## BaTaO$_3$ (space group Pm-3m), Nb incorporated on the Ta sublattice, with 25% niobium
r2SCAN results
a-axis lattice constant: 4.098 Å
average bond length at the dopant site (6 nearest neighbors): 2.078 Å
ΔV$_{atom}$/V$_{atom}$: 0.193 %

## BiPTa$_2$O$_4$S$_4$ (space group Cm)
PBE+D3(BJ) results
a-axis lattice constant: 10.85 Å
cell parameter along the b axis: 6.730 Å
unit-cell parameter c: 6.893 Å
D$_{calc}$: 5.929 g/cc
mean nearest-neighbor separation: 2.060 Å
cell angle beta (conventional cell): 117.9 degrees

## TlGaTe2 (space group I4/mcm)
PBEsol results
a-axis lattice constant: 8.351 Å
unit-cell parameter c: 6.765 Å
D$_{calc}$: 7.453 g/cc
mean nearest-neighbor separation: 2.836 Å
mean interatomic distance between tellurium and its 2 nearest neighbouring atoms: 2.654 Å
expt.: a = 8.429 Å

## hexagonal GeSb$_4$Te$_7$ (space group P-3m1)
rev-vdW-DF2 results
a-axis lattice constant: 4.306 Å
unit-cell parameter c: 23.64 Å
expt.: a = 4.21, c = 23.65 Å (hexagonal)